Crystal & Space group & System & measured & Method & Theoretical energy gap [eV] \\
\hline
Al5 Co2 Ni2 Ru1 & #160 & - & - & hybrid DFT (HSE06) & 0.00 \\
Co4 Sn1 U1 & #216 & +1.5% [111] uniaxial strain & - & HISS & 0.00 \\
Pd7Pb & Fm-3m & on the lattice of Ag7Pb & - & DFT (r2SCAN) & 0.00 \\
Ta2Sn3S2Se8 & P3m1 & - & - & r²SCAN+rVV10 & 0.00 \\
wolframite NiWO4 & - & +1.5% [010] uniaxial strain & NiWO4 (P2/c): optical gap 3.0 eV (from a Tauc plot that assumes an indirect gap, at room temperature, by optical absorption, on a platelet of compacted powder) & WC & 0.51 \\
TiTe2 & P63mc & - & TiTe2 (P-3m1): band gap 0 eV (metallic, no gap) & hybrid DFT (HSE06) & 0.00 \\
Bi1 Lu1 O4 & #14 & +1% [001] uniaxial strain & - & PBE0 & 3.11 \\
Fe3Si & Fm-3m & +2.4% uniaxial strain along [001], other dimensions held & unstrained Fe3Si (Fm-3m): band gap 0 eV (metallic, no gap) & DFT (PBEsol) & 0.00 \\
Co2 Hf1 In2 Ir2 Zr1 & #115 & -1.6% (001) biaxial strain & - & DFT (PBEsol) & 0.00 \\
Ni3 Ru1 Y4 & #139 & ε_biax = +1.5% in the (001) plane, all other strains zero & - & hybrid DFT (HSE06) & 0.00 \\
Cl & #64 & - & - & DD-PBE0 & 6.17 \\
chalcopyrite CuAlTe2 & - & +1.6% [100] uniaxial strain, lateral dimensions fixed & unstrained CuAlTe2 (I-42d): band gap 2.06 eV & HSE12s & 2.27 \\